DFT results

crystal; symmetry; case; measured; functional; remark; result
orthorhombic BaPbZr2O6; No. 25; -; -; rVV10; -; volume 15 Å³ per atom
zinc blende indium arsenide; No. 216; +1.5% uniaxial strain along [111]; unstrained InAs (F-43m): highest zone-centre phonon = 217 cm⁻¹ (at room temperature, by Raman scattering); PET-OMat-S+D3(BJ) (machine-learned potential); without LO-TO splitting; highest zone-center phonon frequency 207 cm⁻¹
tetragonal Li2PdH4; No. 139; +1.5% biaxial strain in the (001) plane; -; PBE; -; strain normal to the (001) plane -0.277 %
monoclinic IrCoGeSi; No. 4; -; -; LAK; -; calculated band gap 0.0 eV
LaBiFe2O6; R3; -; -; CHGNet 0.3.0 (machine-learned potential); -; "elastic constant C44 40.94 GPa; Poisson's ratio (Hill average) 0.303; longitudinal speed of sound in a polycrystal 4.458 km/s; transverse speed of sound in a polycrystal 2.371 km/s; elastic Debye temperature 338.1 K"
gallium(II) sulfide; -; 2D slab; -; PBEsol; -; mean in-plane Young's modulus of the sheet 81.58 N/m
Li2HfMoO4; P-6m2; -; -; PBE; -; density of states within about 0.2 eV of the Fermi level 0.639 states/eV per atom
CdCl2-type NiCl2; R-3m; -; volume = 20.31 Å³/atom (diffraction); PBE+D3(BJ); -; volume 20 Å³ per atom
cubic potassium hexachlorostannate; No. 225; -; formation enthalpy = -1518 kJ/mol, or -1.748 eV/atom (single crystal, 298 K); SevenNet-l3i5 (machine-learned potential); -; formation energy -1.5 eV per atom
orthorhombic barium titanate; No. 38; +1% biaxial strain in the (010) plane; unstrained BaTiO3 (tetragonal, P4mm): smallest direct gap = 3.13 eV (single crystal, 298 K, from k^2 extrapolation, optical absorption edge); GW (G0W0 from PBE); -; calculated smallest direct gap 4.075 eV
TiBiFe2O6; R3; +4.5% biaxial strain in the (0001) plane, other dimensions held; -; PBE; -; net magnetic moment 0.0 μB per atom
tetragonal AlB3N4; No. 115; -1.5% biaxial strain in the (110) plane; -; r2SCAN; -; strain normal to the (110) plane 0.956 %